First-principles data

Within DFT (r2SCAN), ScIr2 (P63/mmc, no. 194) (non-spin-polarized) is found to have a formation energy of -0.85 eV per atom. Experimentally, ScIr2 (Fd-3m) has a formation enthalpy of -198.9 kJ/mol (powder, direct synthesis calorimetry). NiSbO4 (I41md, no. 109) was studied in DFT (r2SCAN), where its formation energy equals -1.33 eV per atom. CuInSnS4 (I-4, no. 82) was studied in DD-r²SCANH with spin-orbit coupling, where its theoretical band gap equals 1.93 eV. As measured, CuInSnS4 (I-4) has a band gap of 1.4 eV (nanostructure, UV-vis absorption). Ca3In2O6 (I4/mmm, no. 139) was studied in DD-RSH-CAM, where its theoretical band gap by DD-RSH-CAM equals 3.61 eV. Within HSE06+D3, BaSnS3 (Pnma) is found to have a theoretical band gap of 1.73 eV. A Mg substitutional on Al (MgAl) in Al2CS (I-42d, no. 122) was studied in r²SCAN, against HSE06's band edges, where its defect's acceptor level, above the valence-band top equals 1.15 eV, its defect's deepest level, from the nearer band edge equals 1.15 eV, its peak of the defect's emission equals 1.10 eV and its defect's classical barrier to capture equals 1.13 eV. Within DFT (r2SCAN), the Mg2Pd (111) surface (Fd-3m, no. 227) is found to have a surface energy of 1.00 J/m². GdTl3 (Pm-3m) was studied in DFT (r2SCAN), where its formation energy equals -0.30 eV per atom. Measurements on GdTl3 (Pm-3m) find a formation enthalpy of -35.22 kcal/mol (AuCu3 type, 298 K, DTA).